formula, space group, case, method, remark, result, lab value
K3MoO5, I4/mmm, -, r2SCAN, -, theoretical density 2.72 g cm⁻³; E_coh per atom 4.52 eV per atom, -
SbP, P2/m, -, r²SCAN+rVV10, -, theoretical density 5.10 g cm⁻³; E_coh per atom 3.10 eV per atom; D(EF) 0.13 per eV per atom, -
CsGaSb4, Pnma, -, r2SCAN, -, heat of formation -0.4 eV per atom, -
Hf2Ta4Rh5Ir2Sb7 (031) surface, P1, -, r2SCAN, may be polar, surface energy per unit area 1.8 J m⁻², -
BiPt2P7F24 (01-11) surface, R3m, -, r²SCAN+rVV10, -, surface energy per unit area 0.1 J m⁻², -
CsAgTe, P-1, (100) surface, r²SCAN+rVV10, -, surface energy per unit area 0.3 J m⁻², -
β-PdZn, P4/mmm, -, r²SCAN+rVV10, -, volume per atom 14 Å³ per atom, volume = 14.06 Å³/atom (diffraction)
Ca6HgSn2Te9 (2-1-12) surface, P-31m, -, r2SCAN, -, surface energy per unit area 0.3 J m⁻², -
InV5O8, C2/m, -, r2SCAN, -, heat of formation -2.4 eV per atom, -
La23RuO24(O2)12 (010) surface, Pm, -, r2SCAN, perhaps lowered by a distortion, surface energy per unit area 0.9 J m⁻², -
Ca7AgZn8O16, Pm, -, r²SCANh, -, volume per atom 12 Å³ per atom, -
ScMoGe, P-62m, -, r2SCAN, -, mean formation energy of a set of vacancies 1.94 eV, -
Hg5Ga2Se8, I-4m2, -, HSE06, -, net magnetic moment μ 0.0 Bohr magnetons per atom, -
KIr2ZnGe2, P4/nmm, -, r²SCAN+rVV10, -, incompressibility 27 GPa, -
Ti3WC4, Pm-3m, -, r2SCAN, -, theoretical density 7.71 g cm⁻³; formation energy with respect to competing phases 24 meV per atom; E_coh per atom 7.34 eV per atom; D(EF) 0.30 per eV per atom, -
Al3VO6, Pna21, -, r2SCAN, -, incompressibility 199 GPa, -